BiHP4O12 (P-1): theory against experiment

Volume
- calculated, r²SCAN: 12.74 Å³/atom
- lab: 12.54 Å³/atom (diffraction)